DFT-r2SCAN run on Zr₂PdAs₃ (No. 115) finished: volume = 19 Å³/atom
GFN1-xTB (tight binding) run on SiC (No. 40) (remark: doubtful: it relaxed to a cell whose proportions differ from the given one's by over 8%) finished: volume = 12 Å³/atom [observed: SiC (R3m): volume = 10.33 Å³/atom (diffraction)]
DFT-HSE06 run on Ca₂Zn₂SiGa (No. 187) finished: volume = 22 Å³/atom
WC run on ordered PbSe₀.₅Te₀.₅ (No. 129) finished: volume = 31 Å³/atom
DFT-r2SCAN run on TlTeS (P1), +1.5% biaxial strain in the (001) plane finished: volume = 32 Å³/atom
WC run on Li₂CuPS₄ (No. 82) finished: volume = 19 Å³/atom
DFT-r2SCAN run on YInV2O8 (I-4) finished: volume = 11 Å³/atom
SevenNet-l3i5 (machine-learned potential) run on CaMnSi2O6 (R-3) finished: volume = 13 Å³/atom [observed: CaMnSi2O6 (C2/c): volume = 11.48 Å³/atom (diffraction)]
DFT-HSE06 run on SrHfSb (I4/mmm) finished: volume = 29 Å³/atom
DFT-PBEsol run on Ga₂Se₃ (No. 109), +1.2% (001) biaxial strain finished: volume = 28 Å³/atom [observed: unstrained Ga2Se3 (Cc): volume = 24.56 Å³/atom (diffraction)]
DFT-r2SCAN run on GeSe₂ (No. 122) finished: volume = 28 Å³/atom
BLYP+D3(BJ) run on Sr₄SiGeO₈ (No. 22) finished: volume = 16 Å³/atom